Simulation summary

| crystal | symmetry | case | method | remark | result | experiment |
|---|---|---|---|---|---|---|
| RbMgBiCl<sub>6</sub> | P312, #149 | at 3 GPa | DFT-r2SCAN | - | median energy of the optical transitions 9.190 eV | - |
| parkerite-type Pd<sub>3</sub>Bi<sub>2</sub>Se<sub>2</sub> | - | - | DFT-r2SCAN | - | lattice constant a 11.91 Å; lattice constant b 8.529 Å; lattice constant c 8.485 Å; density 9.501 g/cm³; mean distance to the nearest neighbour 2.573 Å; β of the conventional cell 133.4 ° | a = 11.74, b = 8.434, c = 8.416 Å (monoclinic parkerite-type, single crystal, 296 K, single-crystal XRD, on the paper's own axes) |
| TiCo | Pm-3m, #221 | -1% biaxial strain in the (110) plane | DFT-PBEsol | - | net magnetic moment 0.35 μB per atom | - |
| Ag4CdHgSn2S4Se4 | P1 | at 3 GPa | DFT-HSE06 | - | longest distance from Sn to its first shell of neighbours 2.523 Å; change in volume -5.175 % | - |
| Ta<sub>2</sub>SnS<sub>4</sub>Se<sub>2</sub> | P3m1, #156 | -1.2% biaxial strain in the (0001) plane | r2SCAN+D3(BJ) | - | strain normal to the (0001) plane 0.261 % | - |
| Sc<sub>3</sub>Cu<sub>2</sub>Ag<sub>3</sub> | P-62m, #189 | - | DFT-PBEsol | - | bulk modulus 96 GPa | - |
| CeOF | P63/mmc | - | DFT-r2SCAN | - | density of states within about 0.2 eV of the Fermi level 1.627 states/eV per atom; spin polarisation near the Fermi level 100 %; largest spin moment on one atom 0.968 μB | - |
| SrGeP2O8 | C2/m | -1.2% biaxial strain in the (001) plane | HSE06+BSE | - | binding energy of the lowest direct exciton 1.193 eV; reflectance at 589 nm 7.489 %; refractive index at 589 nm 1.754 | - |
| C<sub>6</sub>H<sub>3</sub>F<sub>3</sub> | C2/c, #15 | at 1.5 GPa | r2SCAN+D3(BJ) | - | lowest optical phonon at the zone centre (negative if imaginary) 39.04 cm⁻¹ | - |
| Na<sub>3</sub>TaO<sub>4</sub> (sodium orthotantalate) | I-42m, #121 | - | DFT-PBEsol | - | volume 16.0 Å³ per atom | - |
| Mo<sub>2</sub>In<sub>2</sub>C | P6<sub>3</sub>/mmc, #194 | - | PBEsol+DMFT | - | largest lasting moment of a d shell in the paramagnet 0.089 μB; largest instantaneous moment of a d shell 1.752 μB; mass enhancement of the quasiparticles 1.097 | - |
| CuCd<sub>2</sub>ScTe<sub>4</sub> | Ama2, #40 | - | PET-OMAD-S (machine-learned potential) | - | bulk modulus 45 GPa | - |
| Fe<sub>8</sub>Al | I4/mmm, #139 | - | PET-OMat-S (machine-learned potential) | - | lowest optical phonon at the zone centre (negative if imaginary) 127.1 cm⁻¹ | - |
| Ta<sub>4</sub>Te<sub>7</sub>S | Pm, #6 | +4.5% biaxial strain in the (001) plane, other dimensions held | r2SCAN+D3(BJ) | - | density of states within about 0.4 eV of the Fermi level 0.546 states/eV per atom; energy relative to the unstrained cell 46.52 meV/atom; mean in-plane stress, positive in tension 5.860 GPa | - |
| Mn<sub>2</sub>NiO<sub>8</sub> | P-3, #147 | spins up-up-down | r2SCAN+rVV10 | - | computed band gap 1.10 eV | - |
| Ta<sub>2</sub>ZnC | R-3m, #166 | - | DFT-r2SCAN | - | formation energy -0.44 eV per atom | - |
| Ba3Be3As2PH3 | R3 | +2.4% biaxial strain in the (10-10) plane | r2SCAN+D3(BJ) | - | computed band gap 1.73 eV | - |
| K<sub>2</sub>MgCoH<sub>6</sub> | P-3m1, #164 | - | DFT-PBEsol | - | bulk modulus 22 GPa | - |
| Pb<sub>3</sub>Zn<sub>2</sub>Te<sub>5</sub> | R-3m, #166 | on the lattice of Pb3Cd2Te5 | DFT-r2SCAN | - | mean distance to the nearest neighbour 3.122 Å; mean distance from the Zn site to its 6 nearest neighbours 3.016 Å | - |
| LaY<sub>2</sub>ScP<sub>4</sub> | Imma, #74 | Imma order with 62% unlike pairs | SG4 | - | computed band gap 0.00 eV | - |
| MoMn<sub>3</sub>S<sub>4</sub> | P-43m, #215 | - | DFT-r2SCAN | doubtful | volume 21.9 Å³ per atom | - |
| Hf<sub>4</sub>SnS<sub>9</sub>Se | P3m1, #156 | - | TASK | - | hole mass (harmonic mean over directions) 0.364 m_e | - |
| LiAcFeH<sub>6</sub> | P3m1, #156 | - | DFT-PBEsol | - | bulk modulus 66 GPa | - |
| GaIn<sub>5</sub>As<sub>3</sub>Sb<sub>3</sub> | Pmm2, #25 | +3.6% uniaxial strain along [100], other dimensions held | DFT-r2SCAN | - | mean distance to the nearest neighbour 2.674 Å; shortest distance from Sb to its first shell of neighbours 2.665 Å; longest distance from Sb to its first shell of neighbours 2.856 Å | - |
| C6F8O4 | P-1 | - | r2SCAN+D3(BJ) | doubtful | mean electron effective mass 5.17 electron masses | - |
| ZrPt<sub>6</sub>Cu | P4/mmm, #123 | at 4 GPa | DFT-PBEsol | - | volume 14.8 Å³ per atom | - |
| Zn<sub>3</sub>Hg<sub>5</sub>S<sub>8</sub> | Pm, #6 | - | revPBE0 | - | computed band gap 1.93 eV | - |
| YTaN2O | P4mm | on the lattice of LaTaN2O | HSE12 | - | computed band gap 2.02 eV | unstrained YTaN2O (alloy, Pnma): band gap = 2.1 eV (diffuse reflectance) |
| MgAl<sub>2</sub>S<sub>4</sub> (magnesium thioaluminate) | R-3m, #166 | - | PET-OMat-S+D3(BJ) (machine-learned potential) | - | shear modulus (Hill average) 25.33 GPa; Young's modulus (Hill average) 64.30 GPa; elastic constant C11 115.6 GPa; elastic constant C12 40.45 GPa; elastic constant C13 18.48 GPa; elastic constant C33 60.79 GPa | - |
| ZrRhGa | P6<sub>3</sub>/mmc, #194 | - | SevenNet-l3i5 (machine-learned potential) | without LO-TO splitting | highest zone-center phonon frequency 220 cm⁻¹ | - |
| SrLa<sub>2</sub>Al<sub>2</sub>Ge<sub>4</sub> | P1, #1 | P1 order | PET-MAD-S 1.6 (machine-learned potential) | - | shear modulus (Hill average) 29.51 GPa; Young's modulus (Hill average) 76.10 GPa; highest zone-centre vibration of the computed cell 305.1 cm⁻¹; energy relative to the Cm order -7.169 meV/atom; Poisson's ratio (Hill average) 0.289; longitudinal speed of sound in a polycrystal 4.240 km/s | - |
| MgGaInSe<sub>2</sub>STe | P1, #1 | - | PET-MAD-S 1.6 (machine-learned potential) | - | bulk modulus 34 GPa | - |